HfTiMo2N4 [C2/m], (010) surface, 7.2 Å film; r2SCAN+rVV10; surface energy: 2.79 J/m2
CaPtSi [P213], (001) surface, 9.5 Å film; hybrid DFT (HSE06); work function: 3.79 eV
MoWTa<sub>2</sub>O<sub>11</sub> [R3m, rhombohedral], Zr<sub>Ta</sub> defect (site 2 of 2), 1 in 4; rVV10; substitution energy: 1.07 eV
InZn<sub>2</sub>Mg<sub>3</sub>, (110) thin film, about 9 Å thick (on the ordered crystal's own axes); DFT (PBEsol); work function: 3.78 eV
BeZnS2 [Cm], (11-20) surface, 7.2 Å film; hybrid DFT (HSE06); mean distance to the nearest neighbour: 2.112 Å; distance between the film's outermost nuclei: 6.036 Å; shortest distance between two atoms: 2.024 Å
NiFeY<sub>10</sub>Te<sub>8</sub> [P4/m, tetragonal]; DFT (r2SCAN); density of states within about 0.4 eV of the Fermi level: 0.605 states/eV per atom
MoNb<sub>4</sub> [I4/m, tetragonal], (110) surface, 10.3 Å film; DFT (r2SCAN); surface energy: 2.53 J/m2
GeSb<sub>4</sub>S<sub>7</sub> [P-3m1, trigonal], V<sub>S</sub><sup>0</sup> defect (site 3 of 4), 36-atom cell, from the pure elements; rev-vdW-DF2; formation energy: 1.44 eV
InNi<sub>8</sub>Sc<sub>3</sub> [R3m, rhombohedral]; DFT (r2SCAN); lattice constant a: 4.836 Å; lattice constant c: 23.76 Å
CrCuBaAs₂ [I-4m2, No. 119]; PET-OMat-S (machine-learned potential); shear modulus (Hill average): 29.21 GPa; Young's modulus (Hill average): 74.15 GPa; elastic constant C11: 104.1 GPa; elastic constant C12: 17.27 GPa; elastic constant C13: 39.81 GPa; elastic constant C33: 80.24 GPa
In<sub>2</sub>IrLa [Cmcm, orthorhombic], (010) surface, 5.1 Å film; DFT (r2SCAN); density of states within about 0.2 eV of the Fermi level: 0.879 states/eV per atom
PoSe3 [Im-3m]; DFT (PBEsol) (remark: doubtful: the k-mesh, or the interpolation on it, may be too coarse); density of states within about 0.4 eV of the Fermi level: 0.428 states/eV per atom
ScTi2N2 [Immm], (100) surface, 9.3 Å film; DFT (r2SCAN); density of states within about 0.2 eV of the Fermi level: 0.693 states/eV per atom
AlNi<sub>9</sub>Ta<sub>2</sub> [P4/mmm, tetragonal], Mo<sub>Ta</sub> defect, 1 in 8; DFT (r2SCAN); lattice constant a: 3.608 Å; lattice constant c: 10.74 Å; mean distance from the doped site to its 12 nearest neighbours: 2.541 Å; change in volume per atom: -0.299 %
InRh<sub>2</sub>Y<sub>2</sub> [C2/m, monoclinic], La<sub>Y</sub> defect, 1 in 12; r2SCAN+SOC (remark: doubtful: it includes the strain energy of another functional's geometry); substitution energy: 0.30 eV
NiCo<sub>2</sub>Te<sub>6</sub> [P-31m, trigonal], ultrathin sheet, 2 layers; HISS+SOC; density of states within about 0.2 eV of the Fermi level: 0.260 states/eV per atom
BaPd2Zn2 [Fmmm]; DFT (PBEsol); volume: 20.1 Å³/atom
V3C [Pmmn], neutral C interstitial, 32-atom cell, C-rich; r2SCAN+D3(BJ)-ATM (remark: doubtful: it includes the strain energy of another functional's geometry); formation energy: -0.49 eV
B<sub>6</sub>P<sub>5</sub>N [P-62m, hexagonal]; r2SCANh (remark: doubtful: it includes the strain energy of another functional's geometry); energy of mixing from BN and BP in the P63/mmc structure: 159.3 meV/atom
delafossite CuCoO2 [R-3m]; DFT (r2SCAN); lattice constant a: 2.835 Å; lattice constant c: 16.93 Å; density: 6.532 g/cm³; mean distance to the nearest neighbour: 1.860 Å; mean distance from Cu to its 2 nearest neighbours: 1.845 Å; vs experimental value: a = 2.849, c = 16.92 Å (3-layer polytype, powder)
W2Rh9Zn [P4/mmm], Co substituting for Rh (site 4 of 4), 5.56% Co; DFT (r2SCAN); lattice constant a: 3.816 Å; lattice constant c: 11.41 Å; mean distance from the doped site to its 12 nearest neighbours: 2.663 Å; change in volume per atom: -0.991 %
PtZnLa<sub>2</sub>O<sub>6</sub> [C2/m, monoclinic], Al<sub>Zn</sub> defect, 1 in 4; DFT (r2SCAN); net spin moment of the cell: 1 μB; largest spin moment on one atom: 0.289 μB
FeMoCr [Cmmm, orthorhombic]; MACE-MPA-0 (machine-learned potential); formation energy: 0.11 eV/atom
CdCs<sub>2</sub>GeTe<sub>4</sub> [I-42m, tetragonal]; PET-MAD-S 1.6 (machine-learned potential); elastic constant C44: 6.81 GPa; Poisson's ratio (Hill average): 0.284; longitudinal speed of sound in a polycrystal: 2.377 km/s; transverse speed of sound in a polycrystal: 1.306 km/s; elastic Debye temperature: 127.7 K
Bi<sub>3</sub>InTe<sub>4</sub> [I4/mmm, tetragonal], (100) surface, 16.0 Å film; DFT (r2SCAN); work function: 3.91 eV
SnZnPdIr [I-4m2, tetragonal], (100) surface, 10.3 Å film; DFT (PBEsol); surface energy: 1.35 J/m2
Ru<sub>2</sub>MoZr<sub>3</sub>Si<sub>3</sub> [Amm2, orthorhombic]; DFT (r2SCAN); lattice constant a: 3.500 Å; lattice constant b: 11.88 Å; lattice constant c: 6.968 Å; density: 7.519 g/cm³; mean distance to the nearest neighbour: 2.580 Å; shortest distance between two atoms: 2.438 Å
HfPtPd2 [I4/mmm], (100) surface, 7.9 Å film; r2SCAN+D3(BJ); surface energy: 2.56 J/m2
Sn<sub>4</sub>PtIr [P4/mmm, tetragonal], (101) surface, 11.1 Å film; DFT (r2SCAN); density of states within about 0.2 eV of the Fermi level: 0.254 states/eV per atom
InZnAu<sub>4</sub>Sr [I-4m2, tetragonal], (100) surface, 3.5 Å film; DFT-LDA (remark: doubtful); density of states within about 0.2 eV of the Fermi level: 0.343 states/eV per atom
hexagonal InYO<sub>3</sub> [P6<sub>3</sub>cm, hexagonal], Bi<sub>In</sub> defect, 1 in 6; hybrid DFT (HSE06); calculated widest gap near the Fermi level: 2.926 eV; calculated gap between filled and empty levels: 2.926 eV; vs experimental value: undoped InYO3 (P63cm): band gap = 3.8 eV (powder, diffuse reflectance edge)
Ni<sub>2</sub>Pt<sub>9</sub>Cu<sub>3</sub>W<sub>2</sub> [Fmm2, orthorhombic]; EAM (force field); shear modulus (Hill average): 53.37 GPa; Young's modulus (Hill average): 147.8 GPa; highest zone-centre vibration of the computed cell: 232.6 cm⁻¹; energy of mixing from WPt6Ni and WCu6Ni in the P4/mmm structure: -112.4 meV/atom; Poisson's ratio (Hill average): 0.385; longitudinal speed of sound in a polycrystal: 3.977 km/s